Calculated properties

Experimentally, SnSSe (alloy, P-3m1) has a band gap of 1.59 eV (nanostructure, diffuse reflectance). Within GW (G0W0 from LDA), 1T-SnSSe (biaxially strained by +0.75% in the (0001) plane) is found to have a calculated electronic band gap of 1.2 eV. Measurements on unstrained Ni3Sn4 (C2/m) find a band gap of 0 eV (metallic, no gap). Ni3Sn4 (space group C2/m) (biaxially strained by +1.6% in the (010) plane) was studied in GGA-PBEsol, where its calculated electronic band gap equals 0.0 eV.